First-principles data

Compound & Space group & System & Theory & Remark & Result & measured \\
\hline
scheelite-type YCrO4 & - & - & PBE+U & the magnetic order is undecided & maximum local magnetic moment 0.82 μ_B; saturation magnetization 0.16 T; E(lowest non-FM order) − E(FM) 0.0 meV per magnetic atom & - \\
Al1 In2 Ir1 S6 & R3 & - & r2SCANh & - & formation energy from the elements -0.82 eV/atom & - \\
Bi2 O6 W1 & Aea2 & - & DFT-PBE & - & atomic volume 14.6 Å³ per atom & Bi2 O6 W1 (Pca21): volume = 13.55 Å³/atom (diffraction) \\
Co1 K1 O2 & I-42d & element: Co & PBEsol+U+V (U and V by linear response) & - & largest magnetic moment on any atom calculated with PBEsol+U+V 2.70 μ_B & - \\